DFT results

Q: What does DFT-LDA give for trigonal ordered MoS₀.₅SeTe₀.₅ (P3m1) (ordered P3m1 structure with 4% unlike-atom pairs)?
A: The calculated band gap is 0.20 eV.

Task: estimate the RPBE result for tetragonal SrNbO₃ (I4/mcm) (under 5 GPa pressure).
Answer: calculated band gap 0.00 eV

Q: What does revPBE give for tetragonal zirconium silicon sulfide (P4/nmm)?
A: The calculated band gap is 0.00 eV.
In experiments on ZrSiS (P4/nmm), the band gap is 0 eV (tetragonal layered, metallic, no gap).

Q: What does DFT-LDA give for trigonal zirconium disulphide (P3̄m1) ((0001)-plane biaxial strain: -1.5%)?
A: The calculated band gap is 0.44 eV.
When unstrained ZrS2 (1T octahedral layered, P-3m1) is measured, the band gap is 1.68 eV.

Task: estimate the DFT (PBEsol) result for trigonal GaAl₂As₂Sb (P3m1) (remark: doubtful: so small a gap may close between the k-points).
Answer: calculated band gap 0.03 eV

Task: estimate the HSE06@PBE result for trigonal ordered AgCl₀.₂₅I₀.₇₅ (P3m1) (applied [11̄00]–[0001] shear of +3%).
Answer: calculated band gap 2.03 eV

Q: What does GW (G0W0 from PBE) give for trigonal ordered Mg₀.₅Cd₀.₂₅Zn₀.₂₅O (P3m1) ((112̄0)-plane biaxial strain: +2%)?
A: The calculated band gap is 1.95 eV.

Task: estimate the RPBE result for rhombohedral ScTiC₂ (R3̄m) (under uniaxial strain of +2% in the [0001] direction).
Answer: calculated band gap 0.00 eV

Task: estimate the DFT (PBEsol) result for PtNi3Al4 (P4/mmm) (+2.4% biaxial strain in the (001) plane, other dimensions held).
Answer: calculated band gap 0.00 eV

Task: estimate the GLLB-SC result for Mg2ZnO3 (Immm) (+2% biaxial strain in the (010) plane).
Answer: calculated band gap 4.69 eV

Q: What does LDA+U give for orthorhombic MnNiF₄ (Cmmm) (remark: not the ground state)?
A: The calculated band gap is 2.80 eV.

Q: What does mBJ give for rhombohedral CaSnSe₂ (R3̄m) ((112̄0)-plane biaxial strain: +0.75%)?
A: The calculated band gap is 1.62 eV.

Task: estimate the HSE06 hybrid DFT result for rhombohedral ordered Sc₀.₆In₀.₄N (R3̄m).
Answer: calculated band gap 2.34 eV

Task: estimate the HSE06 hybrid DFT result for a freestanding sheet of BiSbS₃.
Answer: calculated band gap 1.42 eV

Q: What does HSE06@PBE give for ZnCdGaAl3O8 (R3m) (+1.5% biaxial strain in the (0001) plane, other dimensions held)?
A: The calculated band gap is 4.38 eV.

Q: What does DFT-LDA give for monoclinic Os₂P₂NCl (Pc) (under uniaxial strain of -0.75% in the [010] direction)?
A: The calculated band gap is 0.18 eV.

Q: What does r2SCAN meta-GGA give for trigonal InGa₂P₂As (P3m1)?
A: The calculated band gap is 1.19 eV.

Q: What does DFT (PBE) give for Ba3HfPb2O9 (Amm2)?
A: The calculated band gap is 0.42 eV.

Task: estimate the DFT (PBEsol) result for trigonal dipraseodymium trioxide (P3̄m1) (under uniaxial strain of +1.5% in the [11̄00] direction).
Answer: calculated band gap 0.00 eV
Experiment gives unstrained Pr2O3 (P-3m1) a band gap of 3.9 eV (single crystal, optical absorption edge).

Q: What does DFT-LDA give for a freestanding sheet of Ga₄N₃Cl₃?
A: The calculated band gap is 2.28 eV.

Task: estimate the DFT-LDA result for orthorhombic SnOHCl (Pmm2) (in the TiOHCl lattice).
Answer: calculated band gap 0.00 eV

Q: What does HSE06 hybrid DFT give for a freestanding sheet of ordered InSe₀.₅S₀.₅?
A: The calculated band gap is 2.39 eV.

Q: What does PBEsol0 give for trigonal ordered Si₀.₅Ge₀.₅ (P3m1) ((0001)-plane biaxial strain: +1.6%)?
A: The calculated band gap is 1.42 eV.
Experimentally, Si0.5Ge0.5 (alloy, amorphous) has an optical gap of 1.45 eV (film, hydrogenated a-Si,Ge:H, about 50 at.% Ge, glow discharge, Tauc plot).

Q: What does DFT (PBE) give for CrC (P-6m2) (on the lattice of MoC)?
A: The calculated band gap is 0.00 eV.

Task: estimate the DFT (PBE) result for In3GaP4 (P-43m).
Answer: calculated band gap 0.62 eV
Experimentally, In0.75Ga0.25P (P63mc) has a band gap of 1.6 eV (nanostructure, 10 K, photoluminescence assigned to band-to-band emission).

Task: estimate the r2SCAN meta-GGA result for tetragonal Ag₆InSi (P4/mmm) ((001) biaxial strain, ε∥ = +1.5%, ε⊥ = 0).
Answer: calculated band gap 0.00 eV

Task: estimate the DFT (PBE) result for HfGeO4 (P-421m).
Answer: calculated band gap 2.29 eV

Q: What does r2SCAN+D3(BJ) give for trigonal HfSnS₄ (P3m1) (applied [11̄00]–[112̄0] shear of +0.75%)?
A: The calculated band gap is 1.48 eV.

Task: estimate the HSE06 hybrid DFT result for a sheet of MoTe2.
Answer: calculated band gap 1.74 eV

Task: estimate the HSEsol result for ε-iron monosilicide (P2₁3) (remark: doubtful: the step to a band edge, which was taken from another method's bands, may not hold here).
Answer: calculated band gap 1.37 eV
Experiment gives it a band gap of 0.06 eV (cubic, single crystal, electrical resistivity).

Q: What does DFT (PBE) give for Cu2In (P63/mmc) (on the lattice of Au2In)?
A: The calculated band gap is 0.00 eV.

Q: What does DFT (PBEsol) give for trigonal ordered In₀.₅Ga₀.₅As (P3m1) ((0001)-plane biaxial strain: -0.8%)?
A: The calculated band gap is 0.00 eV.
Experiment gives In0.5Ga0.5As (alloy, F-43m) a band gap of 0.72 eV (polycrystal, 300 K, direct, n = 5e16 to 2.5e18 cm-3, photoconductivity).